Calculated properties

IrPd3Al4 [P4/mmm]
functional: WC
density of states within about 0.2 eV of the Fermi energy: 0.282 states/eV per atom

Sc2TiN3 [I4/mmm]
functional: rVV10
density of states within about 0.2 eV of the Fermi energy: 0.230 states/eV per atom

TiNiB [Cmcm]
functional: GGA-PBEsol
density of states within about 0.2 eV of the Fermi energy: 0.608 states/eV per atom
VRH shear modulus G: 143.6 GPa
Hill-averaged Young's modulus: 354.9 GPa
Drude plasma energy ħω_p averaged over directions: 4.342 eV
direction-averaged ρλ: 10.06 10⁻¹⁶ Ω m²
Poisson's ratio (Hill): 0.235

WTaRuNi [Pmmm], on the lattice of WMoRuNi
functional: SCAN
density of states within about 0.2 eV of the Fermi energy: 0.628 states/eV per atom
average band velocity magnitude at E_F: 5.545 10⁵ m/s
max. atomic spin moment m_s: 0.000 Bohr magnetons

VCo [Pm-3m], on the lattice of VRu
functional: HSE
density of states within about 0.2 eV of the Fermi energy: 0.197 states/eV per atom
spin polarization near the Fermi level: 67.50 %
max. atomic spin moment m_s: 1.911 Bohr magnetons

InTi2C [R3m], on the lattice of MgTi2C
functional: GGA-PBEsol
density of states within about 0.2 eV of the Fermi energy: 0.383 states/eV per atom
average band velocity magnitude at E_F: 3.714 10⁵ m/s

CsCl-type RhGa
functional: LDA
density of states within about 0.2 eV of the Fermi energy: 0.425 states/eV per atom
average band velocity magnitude at E_F: 4.684 10⁵ m/s

Ag2Al [P-62m]
functional: GGA-PBEsol
density of states within about 0.2 eV of the Fermi energy: 0.261 states/eV per atom

CuAl2-type Ta2Ni, +2% biaxial strain in the (100) plane, other dimensions held
functional: r²SCAN
density of states within about 0.2 eV of the Fermi energy: 0.879 states/eV per atom
strain energy: 19.32 meV/atom
mean biaxial stress (tension positive): 9.598 GPa

Ca2P [I41/amd]
functional: GAM
density of states within about 0.2 eV of the Fermi energy: 0.953 states/eV per atom

Heusler NbCo2Al, +1.6% biaxial strain in the (001) plane, other dimensions held
functional: r2SCAN+SOC
density of states within about 0.2 eV of the Fermi energy: 0.215 states/eV per atom
max. atomic spin moment m_s: 1.208 Bohr magnetons
highest atom-resolved orbital moment m_L in absolute value: 0.034 Bohr magnetons
measured: unstrained NbCo2Al (Fm-3m): ordered moment 0.67 μB (for Co)

ZnTi [P-6m2]
functional: optB88-vdW
density of states within about 0.2 eV of the Fermi energy: 0.868 states/eV per atom